We ran r²SCAN+rVV10 on La<sub>4</sub>Ir<sub>2</sub>I<sub>3</sub> (P-3m1) and found that its crystallographic density D<sub>x</sub> is 7.36 g cm⁻³, its formation energy ΔE<sub>cp</sub> relative to the most competing phases is 39 meV atom⁻¹, its cohesive energy is 5.33 eV/atom and its density of states at the Fermi energy is 0.59 per eV per atom.

When Ga2Se3 (R-3m) is calculated with r²SCAN+D4, the mean atomic volume is 21.8 Å³/atom. In the lab, Ga2Se3 (Cc) shows a volume of 24.56 Å³/atom (diffraction).

We ran r2SCAN meta-GGA on the (101) surface of NaIrGe (Pnma) and found that its WF is 2.69 eV.

When monoclinic TiO is calculated with r2SCAN meta-GGA, the crystallographic density D<sub>x</sub> is 4.95 g cm⁻³, the cohesive energy is 6.51 eV/atom and the density of states at the Fermi energy is 0.118 per eV per atom. Measurements on it find a density of 4.93 g/cm³ (α, monoclinic, theoretical density). Measurements on TiO (phase not stated) find a cohesive energy of 1238.8 kJ/mol (standard enthalpy of atomisation at 298 K).

We ran r²SCAN+rVV10 on a (111) slab of monoclinic HfO<sub>2</sub> and found that its E<sub>surf</sub> is 1.71 J/m2.

When Ta2As4O15 (P21) is calculated with HSE06 hybrid DFT, the theoretical energy band gap is 5.27 eV.

When Zr<sub>7</sub>Ir<sub>2</sub>Te<sub>2</sub> (Imm2) is calculated with r2SCAN meta-GGA, the magnetic moment per atom is 0.00 μB per atom.

We ran HSE06+D3 on SiSe (Cmc21) and found that its theoretical energy band gap is 1.25 eV.